DFT results

Calculations on Mn4Li6TeF12 (I-43m) with r2SCAN+U yield a bulk modulus K of 46 GPa.

Measurements on BaRhO3 (P63/mmc) find a volume of 13.78 Å³/atom (diffraction). Calculations on 4H-barium rhodate (P6_3/mmc) with DFT-PBEsol yield a mean atomic volume of 13.4 Å³/atom.

With DFT (r2SCAN), we obtain for GeIr2O6 (P2/c) a largest atom-resolved magnetic moment of 0.23 μ_B, a saturation magnetization of 0.00 T, a magnitude of the spin polarization at the Fermi level of 0.00 % and a magnetic energy difference ΔE = E_other − E_FM (lowest-energy other order) of -8 meV per magnetic atom.

Calculations on Al2Ge (Pmma) with DFT (r2SCAN) yield a theoretical density of 3.64 g/cm3, an E_hull (compound itself excluded from the hull) of 152 meV/atom, a cohesive energy (E_coh) of 3.54 eV atom⁻¹ and a DOS(E_F) of 0.35 per eV per atom.

With DFT (r2SCAN), we obtain for IrOs8Mo (Amm2) a modulus of elasticity in shear of 256 GPa and an E-modulus of 635 GPa.

With r2SCAN+rVV10, we obtain for AsSe2 (P-1) a modulus of elasticity in shear of 8 GPa and an E-modulus of 19 GPa.

With DFT (r2SCAN), we obtain for ZnMn2Sb2 (Amm2) a mean atomic volume of 20.9 Å³/atom.

With DFT (r2SCAN), we obtain for the (112) surface of TaMn (P4/nmm) a surface formation energy of 2.59 J/m².